Simulation summary

With GGA-PBEsol, we obtain for monoclinic Co5MnPdFe2 [Cm] (remark: doubtful) a volume of 11.0 Å³ per atom. With r²SCAN+D3(BJ)-ATM, we obtain for cubic zirconium mononitride a volume of 12.0 Å³ per atom. Experiment gives it a volume of 11.99 Å³/atom (diffraction). Calculations on hexagonal NiMn5 [P-62m] with MACE-MPA-0 (machine-learned potential) yield a volume of 11.1 Å³ per atom. With GGA-PBEsol, we obtain for a (100)-oriented film of Al4YMg (~9 Å thick ({11-20} of the parent hexagonal lattice), outermost Mg replaced by Cd) a density of states within about 0.2 eV of the Fermi level of 0.475 states/eV per atom. With r²SCAN, we obtain for Mg4Ag5Bi [P4/mmm] a lattice constant a of 3.369 Å and a lattice constant c of 17.02 Å. With r²SCAN+SOC, we obtain for the neutral Sn vacancy (VSn) in trigonal Sn2NiLa6 [P31m] (27-atom supercell) (remark: doubtful: the cells may differ in a second way, such as a distortion that only some of them made, so their differences needn't come from the stated change) a density of states within about 0.4 eV of the Fermi level of 1.063 states/eV per atom. With LDA, we obtain for tetragonal GaNaTe2 [I-42d] (remark: doubtful: it includes the strain energy of another functional's geometry) an energy of formation of -0.51 eV per atom. Calculations on trigonal TaWVC3 [P3m1] with PET-OMAD-S (machine-learned potential) yield a bulk modulus of 317 GPa.